DFT results

r2SCAN run on ScPtSi (Pnma) finished: shear modulus = 68 GPa, Young's modulus = 178 GPa
r2SCAN run on Pd6B (C2/c, no. 15) finished: formation energy = -0.20 eV/atom
r²SCAN+U run on LiCuMgCrO4 (P2/m, no. 10) (remark: the magnetic order is undecided) finished: magnetic moment = 0.25 μB/atom
r²SCAN+rVV10 run on HfSnO3 (R-3, no. 148) finished: density = 6.74 g/cm³, cohesive energy = 6.50 eV/atom
r2SCAN run on Ba2TaO5 (P1, no. 1) finished: formation energy = -2.99 eV/atom
r²SCAN+rVV10 run on BiSb2Se5 (C2/m, no. 12) finished: volume = 28.4 Å³/atom
r²SCAN+rVV10 run on Ge5Te3 (R-3m, no. 166) finished: formation energy = 0.04 eV/atom
r²SCAN+rVV10 run on magnesium cyanamide (MgCN2) (Cmcm, no. 63) finished: magnetic moment = 0.00 μB/atom
r²SCAN+rVV10 run on MgSnSe (P4/nmm, no. 129) finished: formation energy = -0.90 eV/atom
HSE06 run on MnGaVO4(AsO4) (P1, no. 1) finished: volume = 16.6 Å³/atom
HSEsol run on γ-magnesium orthosilicate finished: formation energy = -2.96 eV/atom [observed: formation enthalpy = -2130 kJ/mol (298.15 K)]
r2SCAN run on Mn3Co2Ge5 (P3m1, no. 156) (remark: the magnetic order is undecided) finished: magnetic moment = 1.13 μB/atom
r2SCAN run on VWN3 (Pmc21) finished: formation energy = -0.75 eV/atom
r2SCAN run on K2InGaO4 (I-4, no. 82) finished: formation energy = -1.87 eV/atom
r2SCAN run on CoPd4Zn3 (I4/mmm) (remark: the magnetic order is undecided) finished: magnetic moment = 0.28 μB/atom
r²SCAN+rVV10 run on In2VTe4 (P-3m1, no. 164) finished: formation energy = -0.49 eV/atom
HSE06 run on NaGaSe2 (I4/mcm, no. 140) finished: theoretical band gap = 2.61 eV
r2SCAN run on Mn3FeGe3 (P-1, no. 2) finished: formation energy = -0.05 eV/atom
r2SCAN run on WCo (P4/mmm) finished: density = 15.21 g/cm³, cohesive energy = 6.22 eV/atom, states at Fermi level = 0.432 per eV per atom
r²SCAN+rVV10 run on Cu3Sb2 (P-3, no. 147) finished: magnetic moment = 0.00 μB/atom
r²SCAN+U+rVV10 run on CrSb2O7 (C2/c, no. 15) finished: theoretical band gap = 0.00 eV
r²SCAN+rVV10 run on FeCuAsI (C2/m, no. 12) (remark: the magnetic order is undecided) finished: largest atomic moment = 2.80 μB, magnetisation = 0.35 T, size of the spin polarisation at Fermi level = 22 %, lead of parallel spins over the best other order = 0.0 meV per magnetic atom
r²SCAN+rVV10 run on calcium metavanadate (CaV2O6) (Pbcn, no. 60) finished: density = 3.96 g/cm³, energy above competing phases = -23 meV/atom, cohesive energy = 6.09 eV/atom
r2SCAN run on Li4AlBO2N2 (Pmmn), (101) surface finished: ionization potential = 4.72 eV